Simulation summary

D011 nickel trialuminide, substitutional Fe impurity at the Al site (3-fold site), with 2.08% iron
functional: DFT-PBEsol
density of states N(E) averaged over approximately E<sub>F</sub> ± 0.4 eV: 0.333 states/eV per atom
electron spin polarization in an energy window around E<sub>F</sub>: -5.00 %
total spin magnetic moment of the cell: 2.041 Bohr magnetons
highest spin magnetic moment among all atomic sites: 1.938 Bohr magnetons

Fe2SnPb3 in Fmm2
functional: SevenNet-l3i5 (machine-learned potential)
shear modulus (VRH average): 15.67 GPa
Hill Young's modulus E<sub>H</sub>: 44.15 GPa
max. Γ phonon freq. (computed cell): 149.8 1/cm
alloy formation enthalpy from the I4/mcm parent compounds FeSn<sub>2</sub> and FePb<sub>2</sub>: 16.34 meV atom⁻¹
Poisson's ratio (Voigt–Reuss–Hill average): 0.409
aggregate compressional wave velocity V<sub>P</sub>: 3.047 km s⁻¹

Ti<sub>3</sub>C<sub>2</sub>Si MAX phase, substitutional Mo impurity at the Si site, site fraction 1/8
functional: HISS
density of states N(E) averaged over approximately E<sub>F</sub> ± 0.4 eV: 0.267 states/eV per atom

tetragonal Y<sub>5</sub>Pd<sub>4</sub>Ga in #123, neutral B interstitial, 40-site supercell, all Δμ = 0 relative to the elemental phases
functional: DFT-PBEsol
E<sub>f</sub>: 0.90 eV

monoclinic La<sub>3</sub>Ag<sub>5</sub>Zn<sub>6</sub> in #12, neutral Zn vacancy defect (8-fold site), 28-site supercell, all Δμ = 0 relative to the elemental phases
functional: DFT-PBEsol
E<sub>f</sub>: 1.24 eV

NbS2 in R-3m, sheet, 2 layers
functional: DFT (LDA)
density of states N(E) averaged over approximately E<sub>F</sub> ± 0.2 eV: 0.636 states/eV per atom

U3O8 in Cmmm
functional: DFT-PBEsol
V/N: 14.9 Å^3/atom
measured: U3O8 (C222): volume = 15.08 Å³/atom (diffraction)

CsNa2Bi in P-3m1
functional: PET-OMAD-S (machine-learned potential)
lowest ω<sub>opt</sub>(Γ) (< 0 if imaginary): 27.54 1/cm

Fe6PtPdNi2 in P4mm
functional: DFT-HSE06
ΔH<sub>f</sub>: -0.26 eV atom⁻¹

hexagonal Mg<sub>2</sub>PdAl(0001) surface in #194, slab thickness = 12.9 Å
functional: DFT-HSE06
electron work function: 3.15 eV

monoclinic AsSBr in #11, two-dimensional (2D) nanosheet, 1 layer thick
functional: HISS
electron affinity: 4.56 eV

rhombohedral Ca<sub>2</sub>PtNi<sub>3</sub> in #166, substitutional Ti impurity at the Ca site, site fraction 1/8
functional: DFT-HSE06
density of states N(E) averaged over approximately E<sub>F</sub> ± 0.4 eV: 0.562 states/eV per atom